{"compound": "InTa₃C", "space_group": "Pm3̄m", "method": "r²SCAN", "volume [Å³/atom]": 16}
{"compound": "SbI", "space_group": "P6₃/mmc", "method": "LDA", "density of states within about 0.2 eV of the Fermi level [states/eV per atom]": 0.535}
{"compound": "hexagonal MoP", "system": "uniaxial ε_[11̄00] = +1.5%, ε_⊥ = 0", "method": "GGA-PBEsol", "density of states within about 0.2 eV of the Fermi level [states/eV per atom]": 0.401, "mean Fermi velocity [10⁵ m/s]": 6.076, "Drude plasma energy (mean over directions) [eV]": 5.478, "resistivity times mean free path, ρλ (mean over directions) [10⁻¹⁶ Ω m²]": 10.98, "energy relative to the unstrained cell [meV/atom]": 3.587, "uniaxial stress, positive in tension [GPa]": 5.278}
{"compound": "antifluorite Na₂Se", "system": "+1% biaxial strain parallel to (110)", "method": "GGA-PBEsol", "density [g/cm³]": 2.627, "mean distance to the nearest neighbour [Å]": 2.938, "shortest distance from Se to its first shell of neighbours [Å]": 2.938, "longest distance from Se to its first shell of neighbours [Å]": 2.960, "strain normal to the (110) plane [%]": -0.665, "experimental value": "unstrained Na2Se (Fm-3m): density = 2.6 g/cm³"}
{"compound": "MgO", "space_group": "Fm3̄m", "system": "+1.2% biaxial strain parallel to (001)", "method": "r2SCAN+D3(BJ)", "energy relative to the unstrained cell [meV/atom]": 3.521, "mean in-plane stress, positive in tension [GPa]": 4.242}
{"compound": "1T-SnS₂", "method": "LDA (VWN)", "calculated band gap [eV]": 1.0, "experimental value": "band gap = 2.21 eV (single crystal, grown by chemical vapor transport)"}
{"compound": "Al₃Os₂", "space_group": "I4/mmm", "method": "GGA-PBEsol", "density of states within about 0.2 eV of the Fermi level [states/eV per atom]": 0.397, "Drude plasma energy (mean over directions) [eV]": 4.418, "Drude plasma energy (in the basal plane) [eV]": 5.097, "Drude plasma energy (along c) [eV]": 2.572, "resistivity times mean free path, ρλ (mean over directions) [10⁻¹⁶ Ω m²]": 14.98, "resistivity times mean free path, ρλ (in the basal plane) [10⁻¹⁶ Ω m²]": 11.54}
{"compound": "IrSe₂", "space_group": "P4₂/mnm", "method": "MS2", "density of states within about 0.2 eV of the Fermi level [states/eV per atom]": 1.136}
{"compound": "ScCu", "space_group": "Pm-3m", "system": "on the lattice of YCu", "method": "GGA-PBEsol", "mean distance to the nearest neighbour [Å]": 2.968, "mean distance from the Sc site to its 8 nearest neighbours [Å]": 2.968}
{"compound": "ordered Ga₀.₇₅Al₀.₂₅N", "space_group": "P3m1", "method": "PET-MAD-S 1.6 (machine-learned potential)", "mean lattice thermal conductivity at 300 K [W/(m K)]": 143.8, "lattice thermal conductivity across the c axis at 300 K [W/(m K)]": 162.7, "lattice thermal conductivity along the c axis at 300 K [W/(m K)]": 106.0, "mean lattice thermal conductivity at 300 K with a single isotope of each element [W/(m K)]": 159.2}
{"compound": "Sn₂PtPd", "space_group": "P3̄m1", "method": "r²SCAN", "density of states within about 0.2 eV of the Fermi level [states/eV per atom]": 0.394, "mean Fermi velocity [10⁵ m/s]": 9.236, "shear modulus (Hill average) [GPa]": 39.49, "Young's modulus (Hill average) [GPa]": 107.5, "elastic constant C11 [GPa]": 161.5, "elastic constant C12 [GPa]": 120.8}
{"compound": "matlockite-type BaFCl", "method": "PET-OMAD-S+D3(BJ) (machine-learned potential)", "volume [Å³/atom]": 22, "experimental value": "volume = 23.25 Å³/atom (diffraction)"}